Task: estimate the SevenNet-0 (machine-learned potential) result for YCrO$_{3}$ in R3c.
Answer: atomic volume 11.6 A^3/atom

Task: estimate the MACE-MPA-0 (machine-learned potential) result for Ta$_{4}$Ti$_{2}$N$_{3}$ in C2/m.
Answer: atomic volume 13.1 A^3/atom

Q: What does DFT-r2SCAN give for InAlN$_{2}$ in I$\bar{4}$2d?
A: The atomic volume is 12.7 A^3/atom.

Task: estimate the SevenNet-l3i5 (machine-learned potential) result for HfTi$_{3}$O$_{8}$ in Pm.
Answer: atomic volume 18.0 A^3/atom

Q: What does DFT-PBEsol give for TaSbSe5 in I4mm?
A: The atomic volume is 44.6 A^3/atom.

Q: What does PET-OMat-S (machine-learned potential) give for BaSrTi$_{2}$O$_{6}$ in Fm$\bar{3}$m (under uniaxial strain of -0.8% in the [001] direction)?
A: The atomic volume is 12.7 A^3/atom.

Q: What does DFT-PBE give for Sc$_{2}$YAlO$_{6}$ in R3?
A: The atomic volume is 11.5 A^3/atom.

Task: estimate the SevenNet-l3i5 (machine-learned potential) result for Zr$_{10}$Al$_{3}$Sb$_{3}$ in P$\bar{6}$2m (under biaxial strain of -1.2% in the (0001) plane).
Answer: atomic volume 21.6 A^3/atom

Task: estimate the DFT-PBE result for Ni2GaBi in Pmn21 (-0.8% biaxial strain in the (001) plane).
Answer: atomic volume 16.2 A^3/atom

As measured, C (P63/mmc) has a volume of 5.66 Å³/atom (diffraction).
Q: What does DFT (LDA) give for hexagonal diamond (C)?
A: The atomic volume is 5.6 A^3/atom.

Experimentally, NaZnF3 (Pnma) at ambient pressure has a volume of 11.72 Å³/atom (293 K, diffraction).
Task: estimate the DFT-PBE result for NaZnF3 in Cmcm (at 16 GPa).
Answer: atomic volume 10.2 A^3/atom

Q: What does PET-OMat-S (machine-learned potential) give for Pt$_{2}$NCl in P4$_{2}$?
A: The atomic volume is 21.3 A^3/atom.